Simulation summary

formula, space group, system, measured, functional, remark, result
Sc8C2N3(110) surface, No. 12, 16.6 Å film, -, DFT-LDA, -, density of states within about 0.2 eV of the Fermi energy 0.727 states/eV per atom
Sn5AgSb4, No. 69, -, -, GGA-PBEsol, -, density of states within about 0.4 eV of the Fermi energy 0.486 states/eV per atom
NiIr8(110) surface, No. 139, 11.4 Å film, -, GGA-PBEsol, -, surface energy σ 3.25 J m-2
InCoIrSc(110) surface, No. 216, 4.4 Å film, -, r²SCAN, -, surface energy σ 1.38 J m-2
SnGePb3Si3, No. 8, -, -, GGA-PBEsol, -, calculated bandgap energy 0.00 eV
LaNi2SnP, P4/nmm, "(100) surface, 10.6 Å film", -, vdW-DF-cx, doubtful: it includes the strain energy of another functional's geometry, surface energy σ 1.48 J m-2
Mo5Ti3Ta, No. 8, -, -, GGA-PBEsol, -, density of states within about 0.4 eV of the Fermi energy 1.077 states/eV per atom; ΔE_mix vs. Fmmm Ti4Mo5 and Fmmm Ta4Mo5 2.002 meV/atom
TaAlSi, -, "(0001) film, about 11 Å thick, with In for the outermost Al", -, GGA-PBEsol, -, density of states within about 0.2 eV of the Fermi energy 0.494 states/eV per atom
ZnLiRbS2, No. 22, -, -, HSE, -, calculated bandgap energy 3.66 eV
CuAu3(100) surface, No. 139, 4.0 Å film, -, HSE, -, work function Φ 5.04 eV
Ni4CaO8, No. 166, -, -, GGA-PBEsol, -, density of states within about 0.4 eV of the Fermi energy 0.614 states/eV per atom; spin polarisation near the Fermi level 32.28 %; maximum spin magnetic moment on a single atom 1.235 μ_B
NiCaSi2, No. 15, -, -, vdW-DF2, -, density of states within about 0.4 eV of the Fermi energy 0.419 states/eV per atom
ScFeZn4, F-43m, -, -, DFT-LDA, -, density of states within about 0.4 eV of the Fermi energy 0.639 states/eV per atom; spin polarisation near the Fermi level -81.89 %; maximum spin magnetic moment on a single atom 1.450 μ_B
AgYBaSSe2, No. 63, "P substitutional on Se, 1 in 12", -, r²SCAN, "doubtful: a missing or small moment may come from starting with too little spin, or none", calculated maximum gap around the Fermi energy 1.578 eV; calculated E_gap (HOMO-LUMO) 0.000 eV
MgI2, R-3m, -, -, r2SCAN+rVV10, -, calculated bandgap energy 3.99 eV
UAsTe, No. 129, -, volume = 25.36 Å³/atom (diffraction), PET-OMat-S (machine-learned potential), -, atomic volume 25.2 Å³ per atom